Compound  Symmetry  Case  Functional  Remark  Result  experiment
Hg2GeSnBi4  I-4  -  DFT-LDA  doubtful: it includes the strain energy of another functional's geometry  formation energy 0.18 eV/atom  -
NiGa2O4  P-3m1  -  vdW-DF2  doubtful: it includes the strain energy of another functional's geometry  formation energy -1.60 eV/atom  -
TaIrNiAl  R3m  -  AM05  -  density of states within about 0.4 eV of the Fermi level 0.694 states/eV per atom  -
CoPd2Si6  P-3m1  -  PET-OMat-S (machine-learned potential)  doubtful: it relaxed to a cell whose proportions differ from the given one's by over 8%  shear modulus (Hill average) 38.60 GPa; Young's modulus (Hill average) 105.7 GPa; elastic constant C11 197.4 GPa; elastic constant C12 106.2 GPa; elastic constant C13 110.0 GPa; elastic constant C33 166.8 GPa  -
Mn2CuMoO6  R3  -  MACE-MPA-0 (machine-learned potential)  -  bulk modulus 81 GPa  -
Pd5Al  P4/mmm  -  MS1  -  volume 14.4 Å³/atom  -
InGaO3  Cmc2_1  -  SevenNet-l3i5+D3(BJ) (machine-learned potential)  -  volume 12.8 Å³/atom  InGaO3 (P63/mmc): volume 11.42 Å³/atom (diffraction)
RbLi2BiBr3Cl3  P1  -0.5% biaxial strain in the (100) plane  r²SCAN+D3(BJ)  -  mean electronic relative permittivity 2.939; long-wavelength refractive index (mean over directions) 1.714  -
LaScNi2Sn2  P-3m1  at 1 GPa  r2SCAN meta-GGA  -  density of states within about 0.2 eV of the Fermi level 0.421 states/eV per atom  -
La4Se3O4  Amm2  -  DFT-LDA  -  volume 20.2 Å³/atom  volume 21.02 Å³/atom (298 K, diffraction)
ScV2B6  P6/mmm  -  DFT (PBEsol)  -  bulk modulus 261 GPa  -
SrCr2F6  P-31m  -  r²SCAN+rVV10  -  formation energy -3.10 eV/atom  -
BSe  R-3m  pressure: 0.5 GPa  HSE06+D3(BJ)  -  volume 15.2 Å³/atom  -
Mg3Zn3S2Se4  Cm  -  SevenNet-l3i5 (machine-learned potential)  -  shear modulus (Hill average) 18.39 GPa; Young's modulus (Hill average) 49.42 GPa; Poisson's ratio (Hill average) 0.344; longitudinal speed of sound in a polycrystal 4.555 km/s; transverse speed of sound in a polycrystal 2.221 km/s; elastic Debye temperature 257.2 K  -
S  P3_221  -  DFT-LDA  doubtful: it relaxed to a cell whose proportions differ from the given one's by over 8%  computed smallest direct gap 1.595 eV  -
LiLa2AuO2Se2  P-4m2  -  r2SCAN meta-GGA  -  lowest optical phonon at the zone centre (negative if imaginary) 18.90 cm⁻¹; mean electronic relative permittivity 6.844; long-wavelength refractive index (mean over directions) 2.616  -